## H₄MnBi₃NS₆ (space group R3)
PBEsol+DMFT results
calculated band gap Eg: 1.8 eV

## Ga₂MnSbO₈ (space group Cmmm), at 20 GPa
r2SCAN+rVV10 results
calculated band gap Eg: 0.0 eV

## Ca2LaAg2In7 (space group R-3m)
AM05 results
calculated band gap Eg: 0.0 eV

## NbVCrN₃ (space group I4mm), on the lattice of CrTiNbN3
DFT (LDA) results
calculated band gap Eg: 0.0 eV

## Cd₃Pb₂Se₃Te₂ (space group R3m), on the lattice of Hg2Cd3Se3Te2
DFT-PBEsol results
calculated band gap Eg: 0.4 eV

## C₁₈H₁₉Cl₂FeN₆O₃S₂ (space group Cc)
hybrid DFT (HSE06) results
calculated band gap Eg: 1.9 eV

## Ga2SeS (space group Cm), -1% uniaxial strain along [100]
DSH results
remark: doubtful: the step to a band edge, which was taken from another method's bands, may not hold here
calculated band gap Eg: 2.2 eV

## C18H4Cl4N4S4 (space group P-1)
DD-RSH-CAM results
calculated band gap Eg: 2.7 eV

## beta-InSe (space group P63/mmc), +3.6% shear strain between [1-100] and [11-20]
rev-vdW-DF2 results
calculated band gap Eg: 0.2 eV
observed: unstrained InSe (P63/mmc): band gap = 1.34 eV (12 K, photoluminescence)

## TiGeO4 (space group I-4), -0.75% biaxial strain in the (001) plane
hybrid DFT (HSE06) results
calculated band gap Eg: 6.1 eV

## W₈Ta₂Zr (space group C2/m)
r2SCAN+SOC results
calculated band gap Eg: 0.0 eV

## CrVO4-type AlPO₄
hybrid DFT (HSE06) results
calculated band gap Eg: 7.3 eV
observed: AlPO4 (phase not stated): optical gap = 8.1 eV